{"formula": "monoclinic ordered Hf0.5Zr0.25Ti0.25O2", "sg": "C2/m", "case": "-2.25% biaxial strain in the (001) plane", "xc": "DFT (PBE)", "energy relative to the unstrained cell [meV/atom]": 12.21, "mean in-plane stress, positive in tension [GPa]": -6.925}
{"formula": "monoclinic Al2O6ScY", "sg": "P21/c", "xc": "DFT (PBE)", "shear modulus (Hill average) [GPa]": 60.42, "Young's modulus (Hill average) [GPa]": 158.0}
{"formula": "wurtzite GaP", "sg": "P63mc", "xc": "PET-MAD-S 1.6 (machine-learned potential)", "volume [Å³/atom]": 20, "experimental value": "GaP (F-43m): volume = 20.24 Å³/atom (diffraction)"}
{"formula": "trigonal ordered Sn1.5Ge0.5C", "sg": "P3m1", "xc": "DFT (PBEsol)", "density of states within about 0.4 eV of the Fermi level [states/eV per atom]": 0.198}
{"formula": "trigonal Se4SnW", "sg": "P3m1", "xc": "DFT-LDA", "density of states within about 0.2 eV of the Fermi level [states/eV per atom]": 0.291}
{"formula": "trigonal C5Ge2Si5", "sg": "P3m1", "xc": "GFN1-xTB (tight binding)", "remark": "doubtful: it relaxed to a cell whose proportions differ from the given one's by over 8%", "volume [Å³/atom]": 14}
{"formula": "GaAl2Sb2As", "sg": "Imm2", "xc": "DFT (PBE)", "transverse speed of sound in a polycrystal [km/s]": 2.684, "elastic Debye temperature [K]": 292.4, "hole mass (harmonic mean over directions) [m_e]": 0.103}
{"formula": "orthorhombic ordered W0.6Mo0.4", "sg": "Fmmm", "xc": "DFT-LDA", "density of states within about 0.2 eV of the Fermi level [states/eV per atom]": 0.514}